| Crystal | Space group | System | Theory | Result | experimental value |
|---|---|---|---|---|---|
| Gd4Mg3Au9 | Pm-3m | - | DFT-PBE | density 12.05 g/cm³; energy above competing phases 33 meV/atom; cohesive energy 3.65 eV/atom; states at Fermi level 0.61 per eV per atom | - |
| ArFeF4 | P21/c | - | r2SCAN+rVV10 | formation energy -1.86 eV/atom | - |
| AlTiTaO6 | P2 | - | DFT (r2SCAN) | bulk modulus 228 GPa | - |
| cubic K3ScF6 | - | - | hybrid DFT (HSE06) | computed band gap 8.49 eV | - |
| K2NiMnCl6 | P4/mbm | - | r2SCAN+U+rVV10 | volume 23.1 Å³/atom | - |
| RbBePO4 | Pna21 | - | an optimally tuned hybrid (PBE-based) | tuned share of exact exchange at short range 36.7 %; spread of the Wannier function that it's tuned on 1.59 Å² | - |
| double perovskite Ba2CoWO6 | - | double counting: following, kelvin: 600 | PBEsol+DMFT at 600 K | magnetic ions' share of the states at the poorer edge of the gap by DMFT, taken as 0 if there is no gap or a wide band sets it 4 %; mean lasting moment of the Co atoms by DMFT 2.9 μB | - |
| Cu3Hg2S2Cl3 | C2/m | gap: HSE06, wavelength: 589, thickness: 500 | an independent-particle absorption spectrum (r2SCAN+rVV10, shifted to HSE06's gap) | computed height of the onset of absorption above the band gap 0.16 eV; spread of the onset of absorption between polarisations 0.62 eV; absorption coefficient at 589 nm 2.95 per μm; limiting solar efficiency of a film 500 nm thick 20.8 %; refractive index at 589 nm 2.66; birefringence at 589 nm 0.449 | - |
| NaYMn2O6 | Pmc21 | - | DFT (r2SCAN) | density 5.22 g/cm³; cohesive energy 5.38 eV/atom | - |
| Li9SbAs2 | I4/mmm | - | HSE06 with spin-orbit coupling | excess of the least direct gap over the band gap by HSE06 with spin-orbit coupling 0.40 eV; narrowing of HSE06's band gap by spin-orbit coupling 0.14 eV | - |
| C40 VSi2 | P6422 | - | DFT (r2SCAN) | volume 12.5 Å³/atom | volume 12.82 Å³/atom (diffraction) |
| ScAl2CON | R-3m | - | DFT (r2SCAN) | formation energy -1.81 eV/atom | - |
| RbCu3Br4 | P2 | - | DFT (r2SCAN) | density 4.36 g/cm³; energy above competing phases 20 meV/atom; cohesive energy 2.98 eV/atom | - |
| NiPd8As | C2/m | - | DFT-PBE | net magnetic moment 0.00 μB/atom | - |
| CuSiS | P-3m1 | - | DFT (r2SCAN) | formation energy -0.24 eV/atom | - |
| WO2 | Pmn21 | - | DFT (r2SCAN) | density 10.85 g/cm³; energy above competing phases 80 meV/atom; cohesive energy 6.57 eV/atom | WO2 (P21/c): cohesive energy 6.71 eV per atom (heats of formation); WO2 (monoclinic, P21/c): density 10.8 g/cm³ (298 K) |